Task: estimate the r2SCAN result for monoclinic Mo₂O₈Zr (C2/c).
Answer: cell volume per atom 13 Å³/atom
When it is measured, the volume is 13.00 Å³/atom (diffraction).

Task: estimate the HSE06 result for rhombohedral NiO₃Sn (R3c).
Answer: calculated smallest direct band-gap energy Eg,dir 3.11 eV, theoretical density 6.83 g cm⁻³ and decomposition energy (negative if stable) 19 meV per atom